Calculated properties

[SevenNet-l3i5 (machine-learned potential)] AgAuCu₂Sn₈ [I4/mmm]: mean atomic volume = 24.6 Å³ per atom
[DFT (PBEsol)] C [Fd-3m]: mean atomic volume = 5.6 Å³ per atom; vs measured: volume = 5.67 Å³/atom (313 K, diffraction)
[HSE06 hybrid DFT] Ba₂Sc₂O₅ [C2/m]: mean atomic volume = 16.5 Å³ per atom
[DFT (PBEsol)] Pt₄AlGa₃Ge₄ [P4̄3m]: mean atomic volume = 17.5 Å³ per atom
[rVV10] Hf₃Sn₂SSe₉ [P3m1]: mean atomic volume = 26.1 Å³ per atom
[DFT-LDA] CrB-type nickel monoboride: mean atomic volume = 7.7 Å³ per atom; vs measured: volume = 8.02 Å³/atom (diffraction)
[DFT (PBEsol)] BeZn₃S₄ [P4̄m2]: mean atomic volume = 17.9 Å³ per atom
[DFT (PBEsol)] calcium titanate-type magnesium aluminate, uniaxially strained by +0.75% along [100]: mean atomic volume = 8.6 Å³ per atom; vs measured: unstrained MgAl2O4 (Fd-3m): volume = 9.42 Å³/atom (diffraction)
[DFT (PBEsol)] BaCaAuP [F4̄3m]: mean atomic volume = 25.6 Å³ per atom
[DFT (PBEsol)] BaAuCuZn [R3m]: mean atomic volume = 23.3 Å³ per atom
[MS1] Y₃PS₂ [Immm]: mean atomic volume = 21.9 Å³ per atom
[MACE-MPA-0 (machine-learned potential)] bismuth [I4/mmm] (remark: doubtful: it relaxed to a cell whose proportions differ from the given one's by over 8%): mean atomic volume = 31.8 Å³ per atom; vs measured: Bi (R-3m): volume = 35.38 Å³/atom (diffraction)